Simulation summary

Calculations on LuLaTe₆ in Amm2 with optB88-vdW (remark: doubtful: it includes the strain energy of another functional's geometry) yield an E_form of -0.90 eV atom⁻¹.

With MS2, we obtain for zinc-blende GaP in F-43m (remark: doubtful: it includes the strain energy of another functional's geometry) an E_form of -0.40 eV atom⁻¹. In experiments on GaP (F-43m), the formation enthalpy is -102 kJ/mol, or -0.529 eV/atom (cubic).

Calculations on Na8TiSiO8 in P1 with DFT (PBEsol) yield an E_form of -2.11 eV atom⁻¹.

Calculations on Ag3Sb in Pmm2 with DFT (r2SCAN) yield an E_form of 0.11 eV atom⁻¹. When it is measured, the formation enthalpy is 0.841 kJ/mol (298.15 K, solid-state galvanic cell).

Calculations on an isolated sheet of ZrPtSb₂Br₂ in Pm (1 ML) with rVV10 (remark: doubtful: the cells may differ in a second way, such as a distortion that only some of them made, so their differences needn't come from the stated change) yield an E_form of -0.60 eV atom⁻¹.

With DFT (PBE), we obtain for TiGe3O8 in Immm an E_form of -1.95 eV atom⁻¹.

With r2SCAN+rVV10, we obtain for a sheet of Sb2SeTe2 in Cm (1 layer) (remark: doubtful: it includes the strain energy of another functional's geometry) an E_form of -0.12 eV atom⁻¹.

Calculations on Nb₂WMo₂ in I4/mmm with DFT (PBE) yield an E_form of -0.09 eV atom⁻¹.